First-principles data

At the r²SCAN level, LiRuAlSi (F-43m) shows a ΔHf of -0.43 eV/atom.
At the r²SCAN level, KBa7Hf8N16 (Amm2, No. 38) shows a bulk modulus B of 107 GPa.
According to rev-vdW-DF2, CdIBr (Pmmn, No. 59) has a theoretical density of 4.80 g/cm3 and a ΔE vs. competing phases of 41 meV/atom.
At the r2SCAN+U level, Co2Ge3SbO12 (Cmm2, No. 35) shows a theoretical density of 6.28 g/cm3 and a ΔE vs. competing phases of 49 meV/atom.
At the GGA-PBEsol level, Ta3N5 (Cmcm) shows a bulk modulus B of 255 GPa.
At the r2SCAN+rVV10 level, TlAsS3 (Immm) shows a magnetization M of 0.00 μB/atom.
At the r2SCAN+rVV10 level, lead(II) oxide (Pnma, No. 62) shows a theoretical density of 9.87 g/cm3, a ΔE vs. competing phases of 35 meV/atom and an atomization energy per atom of 4.21 eV/atom. When PbO (phase not stated) is measured, the density is 9.53 g/cm³ and the cohesive energy is 662 kJ/mol (heats of formation).
According to r²SCAN, CsCl-type MgPd (Pm-3m, No. 221) has an average volume per atom of 15.7 Å³ per atom. Experiment gives it a volume of 15.78 Å³/atom (diffraction).